Computed values

LDA gives tetragonal NiPt2Zn [P4/mmm] a magnetic moment of 0.00 μB per atom.
r2SCAN+rVV10 predicts that Cu2Sb-type MnAlGe [P4/nmm] (at 15 gigapascals) has a magnetic moment of 0.72 μB per atom. When MnAlGe (Cu2Sb type, P4/nmm) at ambient pressure is measured, the saturation moment per atom is 0.567 μB (spontaneous moment).
HLE16 gives orthorhombic Ca2VO3 [Immm] a magnetic moment of 0.00 μB per atom.
LDA predicts that trigonal Fe2Si [P-3m1] has a magnetic moment of 0.63 μB per atom.
HSE06 predicts that rhombohedral Ni5Pb [R32] has a magnetic moment of 0.51 μB per atom.
optB86b-vdW+U gives zircon-type DyVO4 a magnetic moment of 0.83 μB per atom.
HSE06 gives tetragonal CoPt2Sn [P4/mmm] (at the lattice parameters of RhPt2Sn) (remark: doubtful: the run may have ended in a false, metastable or unconverged electronic or spin state) a magnetic moment of 0.45 μB per atom.
AM05 gives L12 MnPt3 [Pm-3m] a magnetic moment of 1.05 μB per atom. In experiments on it, the saturation moment per atom is 1.01 μB.